First-principles data

Sb4S3Se3 in P21/m, -0.5% biaxial strain in the (001) plane / r2SCAN+D3(BJ) / theoretical band gap 1.0 eV; vs measured: Sb4S3Se3 (alloy, Pnma): band gap = 1.33 eV (nanostructure, optical absorption)
Ge₄SSe₃ in P2₁, +1.2% uniaxial strain along [010] / HSE06@PBE / theoretical band gap 1.3 eV; vs measured: GeS0.25Se0.75 (alloy, Pnma): band gap = 1.27 eV (nanostructure, diffuse reflectance)
GeBi₃SbTe₇ in P3m1, +2.4% biaxial strain in the (0001) plane / rev-vdW-DF2 / theoretical band gap 0.2 eV
ScPb2SbO6 in Fm-3m, +4.5% biaxial strain in the (001) plane, other dimensions held / DFT (PBEsol) / theoretical band gap 2.1 eV
ZrWGe in Ima2 / DFT-LDA / theoretical band gap 0.0 eV
Mn₃Sn in I4/mmm, +3.6% biaxial strain in the (001) plane, other dimensions held / DFT (PBEsol) / theoretical band gap 0.0 eV; vs measured: unstrained Mn3Sn (P63/mmc): band gap = 0 eV (a metal, no gap)
Ru₂PtCoAl in I4mm / DFT (PBEsol) / theoretical band gap 0.0 eV
Si₃C in R3m / GFN1-xTB (tight binding) / theoretical band gap 0.0 eV
Si₅Ge₂CSn₂ in Imm2, at 3 GPa / DFT (PBEsol) / theoretical band gap 0.0 eV
PtIr₃SiGe₃ in Pm / DFT-LDA / theoretical band gap 0.0 eV
low quartz (SiO₂), +2% biaxial strain in the (0001) plane / PBEsol+D3(BJ) / theoretical band gap 5.6 eV; vs measured: unstrained SiO2 (quartz, P3121): band gap = 9.0 eV (approximate)
Ga2PAs in P3m1 / DFT (PBEsol) / theoretical band gap 0.9 eV; vs measured: Ga2PAs (alloy, F-43m): band gap = 2.0 eV (300 K)
Lu₂TaNbO₈ in P2 / HSE06@PBE / theoretical band gap 5.6 eV
Hg₂SSe in P3m1, on the lattice of Cd2SSe / revPBE+D3(BJ) / theoretical band gap 0.0 eV
h-WO₃ in P6/mmm, -1% uniaxial strain along [11-20] / DFT (PBE) / theoretical band gap 0.6 eV; vs measured: WO3 (P6/mmm): band gap = 2.81 eV (nanostructure, UV-vis diffuse reflectance)
InGa₅Sc₂N₈ in P4̄2m / HSE06 hybrid DFT / theoretical band gap 3.3 eV
Ca₂TiZrO₆ in P4/mmm, at 4.5 GPa / DFT (PBEsol) / theoretical band gap 1.7 eV
Hf₂TiSnS₈, nanosheet, +1.5% uniaxial strain in its plane, at right angles to a shortest lattice vector / HSEsol (remark: doubtful: the step to a band edge, which was taken from another method's bands, may not hold here) / theoretical band gap 1.4 eV
TaNbO₅ in Pm, -2.25% uniaxial strain along [100] / PBE0 / theoretical band gap 3.8 eV
CdMg₃O₄, nanosheet / HSE06@PBE / theoretical band gap 3.1 eV
Pb₁₀S₉Se in C2/m, +1.5% uniaxial strain along [001] / r2SCAN meta-GGA / theoretical band gap 0.6 eV
half-Heusler LiMgP in F4̄3m / HSE06@PBE / theoretical band gap 2.2 eV; vs measured: band gap = 2.3 eV (cubic MgAgAs type (C1b, half-Heusler), powder, 300 K, UV-Vis diffuse reflectance)
ZrSnS₃Se in P3m1, +1.5% uniaxial strain along [1-100] / HSE06@PBE / theoretical band gap 1.2 eV
zinc blende GaP in F4̄3m / GW (G₀W₀@PBE) / theoretical band gap 2.2 eV; vs measured: band gap = 2.26 eV (300 K)